In the lab, YVO4 (I41/amd) shows a Young's modulus of 133 GPa, a C11 of 244.5 GPa (zircon, 300 K, ultrasonic), a C12 of 48.9 GPa, a C13 of 81.2 GPa and a C33 of 313.7 GPa (zircon, 300 K, ultrasonic). Calculations on YVO$_{4}$ (yttrium vanadate) [I4$_{1}$/amd] with DFT (r2SCAN) yield an arithmetic mean of the Voigt and Reuss shear moduli of 53.34 GPa, an aggregate Young's modulus Y (VRH) of 142.1 GPa, a single-crystal elastic constant C11 of 254.9 GPa, a single-crystal elastic constant C12 of 50.88 GPa, a single-crystal elastic constant C13 of 88.97 GPa and a single-crystal elastic constant C33 of 319.2 GPa.